DFT results

Fr2ZnF5 [P4/mmm], neutral F vacancy (6-fold site), 32-atom cell, from the pure elements; DFT (PBEsol); energy of formation: 0.54 eV
SSe7Sn2Ti2 [P1, #1], neutral vacant selenium site (Va(Se)) (site 4 of 5), supercell size: 36 atoms, reference: pure elements; mBEEF (remark: doubtful: it includes the strain energy of another functional's geometry); energy of formation: 0.23 eV
Ba-Cu-Al compound BaCu2Al [C2/m, #12]; TM; calculated band-gap energy: 0.00 eV
Eu-Hg compound EuHg [Pm-3m, #221], (110) surface plane, 10.7 Å slab; DFT (r2SCAN); E_surf: 0.66 J/m2
Y2Cu2Ga [Cmmm], (110) surface, 11.6 Å film; optB88-vdW; WF: 2.59 eV
hexagonal molybdenum(IV) telluride; DFT-LDA; calculated largest energy gap near the Fermi level: 0.733 eV; calculated electronic gap between occupied and empty levels: 0.733 eV; vs expt.: band gap 1.0 eV (2H, bulk, indirect)
Sr2CdTeO6 [C2/m], (010) surface, 11.5 Å film; HSEsol; calculated band-gap energy: 2.87 eV; vs expt.: bulk Sr2CdTeO6 (P21/c): band gap 3.8 eV (powder, diffuse reflectance)
tantalum niobium chromium nitride Ta2Nb2CrN5 [I4mm, #107], (110) surface plane, 6.5 Å slab; DFT (r2SCAN) (remark: not the ground state); spin polarisation near the Fermi level: 2.31 %; largest local spin magnetic moment μ_spin: 3.015 Bohr magnetons
Ti-Rh-Pt compound Ti3RhPt2 [P4/mmm, #123], (110) surface plane, 8.0 Å slab; r2SCAN+SOC; WF: 4.12 eV
Ti5RuFe4 [P4/mmm]; MACE-MPA-0 (machine-learned potential); atomic volume: 13.3 Å³ per atom
LaPdGe2 [Cmcm]; r2SCAN+D3(BJ); atomic volume: 20.8 Å³ per atom
VSe2 [P-6m2], sheet, 1 layer; r2SCAN+D3(BJ); ionization potential: 5.89 eV
Sr-Mg-La compound Sr3Mg4La [P4/mmm, #123]; vdW-DF-cx; D(E) averaged from about 0.4 eV below to about 0.4 eV above E_F: 0.902 states/eV per atom
La-Ni-In compound LaNi2In [P63/mmc, #194], substitutional yttrium impurity at the lanthanum site (Y(La)), sublattice concentration 1/8; optB88-vdW; D(E) averaged from about 0.4 eV below to about 0.4 eV above E_F: 0.709 states/eV per atom
V3Mo2Rh [P4/mmm], (101) surface, 5.7 Å film; PET-OMat-S (machine-learned potential); E_surf: 2.69 J/m2
Ca-Cu-Bi compound CaCuBi2 [P4/nmm, #129]; optPBE-vdW (remark: doubtful); D(E) averaged from about 0.4 eV below to about 0.4 eV above E_F: 0.454 states/eV per atom